First-principles data

AlAs3Ga2 in P3m1 was studied in GLLB-SC, where its hole mass (harmonic mean over directions) equals 0.157 m_e.

Within rVV10, CoSiTi in Pnma (remark: doubtful: the average over energy may be far from the value at the Fermi level itself, and can even change the other way) is found to have a density of states within about 0.4 eV of the Fermi level of 0.805 states/eV per atom.

Within PBE+D3(BJ), ReSSe in P6_3mc is found to have a density of 9.191 g/cm³, a mean distance to the nearest neighbour of 2.437 Å, a lattice constant a of 3.138 Å, a lattice constant c of 12.60 Å and a mean distance from the Re site to its 6 nearest neighbours of 2.472 Å.

CuNiO2 in Pmmm was studied in PET-OMat-S (machine-learned potential), where its volume equals 9.5 Å³ per atom.

As4Na4SbV in I222 was studied in MS2, where its computed band gap equals 1.27 eV.

ordered Ge0.125Si0.875 in Amm2 (biaxially strained by +1% in the (100) plane) was studied in LDA, where its mean electron mass equals 0.32 electron masses.

Within r²SCAN, F8Li5Mn in Cmmm is found to have a largest spin moment on one atom of 3.730 μB.

Ni3Fe4 in C2/m was studied in r²SCAN, where its energy of formation equals 0.06 eV per atom.

α-LiAlO2 in R-3m (+1.5% biaxial strain in the (0001) plane, other dimensions held) was studied in rigid-ion Morse (force field), where its energy relative to the unstrained cell equals 6.128 meV/atom and its mean in-plane stress, positive in tension equals 7.954 GPa.

Within SevenNet-l3i5 (machine-learned potential), NbO3Tl in Pbcm is found to have a volume of 19.5 Å³ per atom.

In5GaSb6 in P3m1 was studied in PBE+D3, where its computed band gap equals 0.00 eV.

Within rev-vdW-DF2, InAlN2 in R3m is found to have a hole mass (harmonic mean over directions) of 0.289 m_e.

Within HSE06@PBE, cubic Cl2Sr is found to have a computed smallest direct gap of 6.826 eV. As measured, it has a band gap of 7.5 eV (Cl K and L2).

Within AM05, GeNiPd in P3m1 (under biaxial strain of +1.6% in the (0001) plane, other dimensions fixed) is found to have a density of states within about 0.2 eV of the Fermi level of 0.543 states/eV per atom.

Within r²SCAN, ordered Hf0.5Zr0.5O2 in P-4m2 (biaxially strained by +1.5% in the (100) plane) is found to have a computed band gap of 4.81 eV.

Within GGA-PBE, CN3Ti3V in Amm2 is found to have a lattice constant a of 2.989 Å, a lattice constant b of 8.483 Å, a lattice constant c of 5.988 Å, a density of 5.437 g/cm³ and a mean distance to the nearest neighbour of 2.098 Å.